DFT results

r2SCAN meta-GGA run on CuVS2 (P31m, trigonal) finished: enthalpy of formation = -0.83 eV per atom
r2SCAN+rVV10 run on MoTcCl7 (P1, triclinic) finished: atomic volume = 22.7 Å^3/atom
r2SCAN+U run on Ca2MnCrO6 (C2/m, monoclinic) finished: enthalpy of formation = -2.58 eV per atom
r2SCAN meta-GGA run on AcBeSi (P6_3/mmc, hexagonal) finished: K_0 = 75 GPa
r2SCAN meta-GGA run on Pb5Br4F6 (I4/mmm, tetragonal) finished: shear modulus G = 18 GPa, Young's modulus E = 47 GPa
r2SCAN+rVV10 run on NaBC (P-6m2, hexagonal) finished: density = 2.69 g/cm³, decomposition energy (negative if stable) = 14 meV atom⁻¹, cohesive energy = 5.17 eV per atom
DD-r2SCANH with spin-orbit coupling run on Ba3MgTi2O8 (P-3m1, trigonal) finished: theoretical energy band gap = 7.35 eV
HSE06 hybrid DFT run on Y2HfO5 (C2/m, monoclinic) finished: theoretical smallest direct band-gap energy E_g,dir = 5.17 eV, density = 6.67 g/cm³
r2SCAN meta-GGA run on K2HgNiF6 (Fm-3m, cubic) finished: density = 4.88 g/cm³, decomposition energy (negative if stable) = 28 meV atom⁻¹, cohesive energy = 3.59 eV per atom
DFT (PBE) run on ZrCr2H2 (I-4, tetragonal), no spin finished: shear modulus G = 50 GPa, Young's modulus E = 138 GPa
r2SCAN meta-GGA run on CsInSn2Te6 (P1) finished: atomic volume = 41.3 Å^3/atom
r2SCANh run on NaCuNb2S4 (P3m1) finished: theoretical smallest direct band-gap energy E_g,dir = 1.08 eV, density = 4.89 g/cm³
r2SCAN+U run on Na7Mn2Cl8F3 (Pmm2) finished: enthalpy of formation = -2.21 eV per atom
r2SCAN meta-GGA run on Co2TiSb (Fm-3m, cubic) finished: maximum local magnetic moment = 1.40 μB, magnetisation μ_0M = 0.63 T, absolute DOS spin polarization at E_F = 99 %, ferromagnetic stabilization energy relative to the lowest competing magnetic order = 55 meV per magnetic atom; vs measured: saturation moment per atom = 0.405 μB (low temperature compared to Tc, SQUID magnetometry)
r2SCAN meta-GGA run on RbAgH2 (Immm, orthorhombic) finished: density = 3.96 g/cm³, decomposition energy (negative if stable) = 29 meV atom⁻¹, cohesive energy = 2.17 eV per atom
HSE06 hybrid DFT run on BeSO4 (Cc) finished: enthalpy of formation = -1.92 eV per atom; vs measured: BeSO4 (α, I-4): formation enthalpy = -288.05 kcal/mol, or -2.0818 eV/atom (298 K)
r2SCAN meta-GGA run on LiGaO2 (P3221) finished: density = 4.34 g/cm³, cohesive energy = 4.64 eV per atom; vs measured: LiGaO2 (orthorhombic, class 2mm, Pna21): density = 4.19 g/cm³
r2SCAN+U run on NaV2F5 (Imm2, orthorhombic) finished: density = 2.83 g/cm³, decomposition energy (negative if stable) = 220 meV atom⁻¹
r2SCAN+U run on LiMgFeO3 (Imm2) finished: density = 4.14 g/cm³, decomposition energy (negative if stable) = 8 meV atom⁻¹
r2SCAN meta-GGA run on CrFeNi2 (P4/mmm) finished: enthalpy of formation = -0.01 eV per atom
DFT (PBE) run on Hf2ZnB2 (P-6m2, hexagonal) finished: theoretical energy band gap = 0.00 eV
r2SCAN+rVV10 run on NaTlBi2 (P4/mmm, tetragonal) finished: atomic volume = 29.4 Å^3/atom
r2SCAN meta-GGA run on Sc3Rh4Ge4 (Immm) finished: magnetic moment = 0.00 Bohr magnetons per atom
r2SCAN fit to orders run on Mn2In2O7 (Fd-3m, cubic), transition: Curie finished: mean-field T_C from exchange constants fitted to the energies of magnetic configurations = 148 K, paramagnetic Curie temperature θ_p by total-energy mapping of magnetic orders = 148 K, magnon band width W_mag (fit to spin configurations) = 34 meV, spin-wave stiffness constant from a fit to the energies of magnetic configurations = 50 meV Å²; vs measured: Curie-Weiss temperature = 155 K
DFT (PBE) run on Ti3O2N2H (P-3m1, trigonal) finished: shear modulus G = 89 GPa, Young's modulus E = 235 GPa
r2SCAN meta-GGA run on Si2O3(OH)2 (Ccc2, orthorhombic) finished: theoretical energy band gap = 6.23 eV
r2SCAN meta-GGA run on K2MnI6 (P2_1/c, monoclinic) finished: atomic volume = 39.2 Å^3/atom
G0W0 with spin-orbit coupling run on Na2TeI6 (R-3, rhombohedral) finished: theoretical energy band gap = 2.64 eV
r2SCAN meta-GGA run on Rb8Rh2O9 (P-1, triclinic) finished: atomic volume = 22.6 Å^3/atom
the RPA on formation and cohesion (on PBEsol's orbitals) run on LiCo2Ge (Fm-3m) (remark: from ferromagnetic hcp Co) finished: energy of formation from the elements within the RPA = -0.19 eV per atom
DFT (PBE) run on MoPt3 (Pm-3m) finished: maximum local magnetic moment = 1.32 μB, magnetisation μ_0M = 0.35 T, absolute DOS spin polarization at E_F = 49 %, ferromagnetic stabilization energy relative to the lowest competing magnetic order = 32 meV per magnetic atom
mBJ run on P4SeS5 (C222_1, orthorhombic) finished: theoretical E_g^dir − E_g (mBJ) = 0.00 eV